| Compound | Symmetry | Case | Functional | Remark | Result | observed |
|---|---|---|---|---|---|---|
| La8P3NS3 | #166 | - | PBEsol | - | N(E) within ~0.4 eV of E_F 0.602 states/eV per atom | - |
| IrBa2O4 | #10 | - | PBEsol | - | volume per atom 18.7 Å3/atom | - |
| NbTaY2N4O2 | #6 | - | PBEsol+DMFT | - | largest long-lived d-shell local moment in the paramagnetic state 0.056 μB; maximum instantaneous local moment of a d shell 1.479 μB | - |
| ZnAu2MgBa | #5 | - | r2SCAN | - | D_calc 8.617 g/cm^3; mean nearest-neighbour distance 2.832 angstrom; lattice parameter a 6.286 angstrom; unit cell dimension b 18.64 angstrom; lattice parameter c 6.882 angstrom; β (conventional cell) 117.1 deg | - |
| CsHgN3O6 | R3 | -1.5% biaxial strain in the (0001) plane | HSE06 | doubtful | hole effective mass m_h* harmonically averaged over directions 1.229 m_e | - |
| KBaP | F-43m | -2.4% biaxial strain in the (110) plane | LDA | - | m_e* 0.25 m_e | - |
| In2AlB2N5 | R3m | - | LAK | - | m_e* 0.28 m_e | - |
| Mn2NbTi | #123 | - | SevenNet-0 (machine-learned potential) | - | bulk modulus B 218 GPa | - |
| CaBa3Ge2O9 | #164 | - | MACE-MPA-0 (machine-learned potential) | - | bulk modulus B 96 GPa | - |
| PbSnCaSrTe4 | #10 | +2% uniaxial strain along [010] | HSE06 | - | m_e* 0.21 m_e | - |
| Pt2Co3Fe3 | #69 | - | PBEsol | - | N(E) within ~0.2 eV of E_F 1.004 states/eV per atom; spin polarization near the Fermi level -44.07 %; maximum local spin moment 2.711 μB | - |
| hexagonal NbB2 | - | - | CHGNet 0.3.0 (machine-learned potential) | - | volume per atom 9.4 Å3/atom | - |
| ZnLiKS2 | #119 | on the lattice of RbLiZnS2 | PBEsol0 | - | calculated energy gap 4.25 eV | - |
| CrZr2NbN4 | I-4m2 | spins ferromagnetic | OFR2 | doubtful: it includes the strain energy of another functional's geometry | E_f -1.44 eV/atom | - |
| Ga2CoHf | #63 | +1% biaxial strain in the (100) plane | PBEsol | - | volume per atom 14.9 Å3/atom | unstrained Ga2CoHf (I4mm): volume 15.17 Å³/atom (diffraction) |
| Co2Fe2Cr3 | #8 | - | PBEsol+DMFT | - | largest long-lived d-shell local moment in the paramagnetic state 1.565 μB; maximum instantaneous local moment of a d shell 2.234 μB | - |
| Lu2MoO6 | I-42m | - | PBEsol | - | bulk modulus B 141 GPa | - |
| PdNi11Ta2Ca2 | #139 | - | PBEsol | - | calculated energy gap 0.00 eV | - |
| Cd4SSe2Te | #119 | - | r2SCAN | - | E_f -0.56 eV/atom | - |
| C5H8N4O4 | #9 | at 6 GPa | SevenNet-0+D3(BJ) (machine-learned potential) | doubtful: it relaxed to a cell whose proportions differ from the given one's by over 8% | volume per atom 7.6 Å3/atom | C5H8N4O4 (Cc) at ambient pressure: volume 9.56 Å³/atom (293 K, diffraction) |
| double perovskite ReCaBa2O6 | #87 | - | PBEsol | - | E_f -2.63 eV/atom | - |
| LaIr3Ni2 | P6/mmm | - | BLYP | doubtful: it includes the strain energy of another functional's geometry | E_f -0.45 eV/atom | - |
| UFe6Ge6 | P6/mmm | - | HSE06 | - | net spin moment 1.37 μB/atom | - |
| USb2 | #205 | - | PBEsol | - | maximum local spin moment 1.991 μB; structural energy difference relative to the Pnma form 547.9 meV atom⁻¹ | USb2 (P4/nmm): ordered moment 1.9 μB (single crystal, for U, elastic neutron scattering) |
| ordered InAs0.25Sb0.75 | #7 | - | HSE12 | doubtful: it includes the strain energy of another functional's geometry | E − E(Pmm2 ordering) -0.201 meV atom⁻¹ | - |
| IrAg2BaF8 | #10 | - | PBEsol | - | net spin moment 0.08 μB/atom | - |
| RbK4CuBi2 | R-3m | - | PET-MAD-S 1.6 (machine-learned potential) | - | lowest optical phonon frequency at Γ (imaginary shown as negative) 33.35 cm-1 | - |
| Co3Ir | #221 | on the lattice of IrPd3 | PBEsol | - | net spin moment 1.72 μB/atom | - |
| PtNi3Pd8 | #1 | +1.6% uniaxial strain along [100] | PET-OMat-S (machine-learned potential) | - | elastic strain energy 0.583 meV atom⁻¹; stress along the uniaxial loading direction (positive for tension) 0.622 GPa | - |
| Pb3GeTeSSe2 | C2/m | - | r2SCAN | - | D_calc 7.467 g/cm^3; mean nearest-neighbour distance 2.963 angstrom; lattice parameter a 28.59 angstrom; unit cell dimension b 4.291 angstrom; lattice parameter c 7.370 angstrom; β (conventional cell) 95.42 deg | - |
| Pt9Ca2Sr | #166 | - | WC | - | N(E) within ~0.4 eV of E_F 0.575 states/eV per atom | - |
| Pb5Ge3O8 | #107 | - | r2SCAN | - | E_f -1.22 eV/atom | - |